Computed values

When beta-sodium azide is calculated with HSE03, the calculated direct gap Eg,dir is 5.678 eV.
We ran DFT-HSE06 on the ordered PbS0.2Se0.8(001) surface (I4/m) (12.1 Å slab) and found that its calculated direct gap Eg,dir is 1.696 eV.
When the silver monochloride(11-20) surface (R3m) (8.4 Å slab) is calculated with HISS, the calculated direct gap Eg,dir is 3.725 eV. In the lab, bulk AgCl (Fm-3m) shows a smallest direct gap of 5.15 eV.
When the In2Ga2S5Se(100) surface (C2) (4.6 Å slab) is calculated with DFT-r2SCAN, the calculated direct gap Eg,dir is 1.285 eV.
We ran HSE06+D3 on a 2D form of SiBiTe3 (R-3) (3-layer) and found that its calculated direct gap Eg,dir is 1.579 eV and its direction-averaged hole mass mh (harmonic mean) is 0.732 m_0. Measurements on bulk SiBiTe3 (R-3) find a band gap of 0.25 eV (infrared absorption edge).
When the Ag2SiTe3(010) surface (Cmc21) (7.6 Å slab) is calculated with DFT-HSE06, the calculated direct gap Eg,dir is 1.857 eV.
We ran DFT-HSE06 on the (11-20) surface of SrUO4 (R-3m) (3.9 Å film) and found that its calculated direct gap Eg,dir is 4.004 eV.
When a 2D form of SiAsS (P-1) (thickness 1 layer) is calculated with HSE06+D3, the calculated direct gap Eg,dir is 3.092 eV and the direction-averaged hole mass mh (harmonic mean) is 1.595 m_0.
When CsNa2TaS4 (I-42m) is calculated with DFT-r2SCAN, the calculated direct gap Eg,dir is 2.941 eV.
When the diindium selenide(0001) surface (P63/mmc) (5.6 Å slab) is calculated with DFT-r2SCAN, the calculated direct gap Eg,dir is 1.354 eV.
We ran HSE06+D3 on a sheet of ZrPtSe4 (C2/m) (2 layers) and found that its calculated direct gap Eg,dir is 1.236 eV.
We ran HSEsol on the lithium metaplumbate(010) surface (C2/c) (9.3 Å slab) and found that its calculated direct gap Eg,dir is 2.841 eV.